formula	symmetry	method	remark	result	measured
ZnIn2Se4	P3m1	hybrid DFT (HSE06)	-	calculated smallest direct gap 0.70 eV; calculated energy gap including spin-orbit interaction 0.58 eV; calculated lowest direct energy gap with spin–orbit effects 0.58 eV	ZnIn2Se4 (alloy, I-42m): smallest direct gap = 1.82 eV; ZnIn2Se4 (phase not stated): band gap = 1.82 eV (single crystal, photoelectric measurements)
Ca3BCNCl2	Pnma	hybrid DFT (HSE06)	-	calculated smallest direct gap 3.08 eV; calculated energy gap including spin-orbit interaction 3.08 eV	-
Bi<sub>2</sub>TbO<sub>4</sub>I	P4/mmm, no. 123	hybrid DFT (HSE06)	4f levels left out	calculated smallest direct gap 2.65 eV	-
orthorhombic MnNdO<sub>3</sub>	-	hybrid DFT (HSE06)	4f levels left out	calculated smallest direct gap 1.54 eV	-
Cd(NH3)2S	C2/c	hybrid DFT (HSE06)	-	calculated smallest direct gap 3.56 eV; calculated energy gap including spin-orbit interaction 2.91 eV	-
C<sub>8</sub>H<sub>10</sub>BrN<sub>3</sub>O<sub>2</sub>	Cc, no. 9	hybrid DFT (HSE06)	-	calculated smallest direct gap 3.17 eV; calculated energy gap including spin-orbit interaction 3.08 eV	-
PuNiSrO<sub>6</sub>	C2/c, no. 15	r2SCAN+U	-	calculated smallest direct gap 1.13 eV; calculated energy gap including spin-orbit interaction 0.99 eV	-
Sr3AlP3	Pnma	hybrid DFT (HSE06)	-	calculated smallest direct gap 1.39 eV; calculated energy gap including spin-orbit interaction 1.38 eV	-
garnet-type In<sub>2</sub>Ca<sub>3</sub>Ge<sub>3</sub>O<sub>12</sub>	-	hybrid DFT (HSE06)	-	calculated smallest direct gap 4.60 eV; calculated energy gap including spin-orbit interaction 4.60 eV	-
Sr<sub>4</sub>SCl<sub>6</sub>	P4<sub>2</sub>/nmc, no. 137	hybrid DFT (HSE06)	-	calculated smallest direct gap 5.21 eV; calculated energy gap including spin-orbit interaction 5.21 eV	-
C<sub>12</sub>H<sub>10</sub>N<sub>2</sub>O<sub>3</sub>	P-1, no. 2	r2SCAN+rVV10	-	calculated smallest direct gap 2.14 eV	-
CsSi	I4<sub>1</sub>/acd, no. 142	hybrid DFT (HSE06)	-	calculated smallest direct gap 1.77 eV; calculated energy gap including spin-orbit interaction 1.75 eV	-
ReCsCl<sub>4</sub>	Ama2, no. 40	hybrid DFT (HSE06)	-	calculated smallest direct gap 1.83 eV; calculated energy gap including spin-orbit interaction 1.75 eV; calculated lowest direct energy gap with spin–orbit effects 1.75 eV	-
CuAg<sub>2</sub>KSe<sub>2</sub>	C2/m, no. 12	hybrid DFT (HSE06)	-	calculated smallest direct gap 0.75 eV; calculated energy gap including spin-orbit interaction 0.65 eV; calculated lowest direct energy gap with spin–orbit effects 0.72 eV	-
hexagonal CaH<sub>2</sub>	-	hybrid DFT (HSE06)	-	calculated smallest direct gap 3.44 eV; calculated energy gap including spin-orbit interaction 1.50 eV	-
CuGd<sub>2</sub>O<sub>4</sub>	Cmce, no. 64	hybrid DFT (HSE06)	-	calculated smallest direct gap 3.15 eV	-
AuFe<sub>2</sub>Cl<sub>6</sub>	C2, no. 5	r2SCAN+U+rVV10	-	calculated smallest direct gap 1.33 eV; calculated energy gap including spin-orbit interaction 1.12 eV	-
FePCl<sub>8</sub>	Pbcm, no. 57	hybrid DFT (HSE06)	-	calculated smallest direct gap 3.82 eV	-
C<sub>20</sub>H<sub>18</sub>N<sub>4</sub>O<sub>4</sub>	P-1, no. 2	hybrid DFT (HSE06)	-	calculated smallest direct gap 3.57 eV; calculated energy gap including spin-orbit interaction 3.38 eV	-
AgGaGe2O6	C2/c	hybrid DFT (HSE06)	-	calculated smallest direct gap 2.91 eV; calculated energy gap including spin-orbit interaction 2.71 eV	-
Ag<sub>2</sub>RbF<sub>7</sub>	C2/c, no. 15	DFT (r2SCAN)	-	calculated smallest direct gap 1.46 eV	-
ordered Sn<sub>0.5</sub>Ge<sub>0.25</sub>Si<sub>0.25</sub>	I-42d, no. 122	GW (G0W0 from r2SCAN)	-	calculated smallest direct gap 0.50 eV; quasiparticle weight at the valence band maximum 0.75; Z(CBM) 0.75; calculated energy gap including spin-orbit interaction 0.39 eV; calculated lowest direct energy gap with spin–orbit effects 0.39 eV	-
GeB<sub>3</sub>	Imma, no. 74	hybrid DFT (HSE06)	-	calculated smallest direct gap 2.36 eV; calculated energy gap including spin-orbit interaction 2.35 eV	-
ZnLuPO	R-3m, no. 166	hybrid DFT (HSE06)	-	calculated smallest direct gap 1.82 eV; calculated energy gap including spin-orbit interaction 1.74 eV	-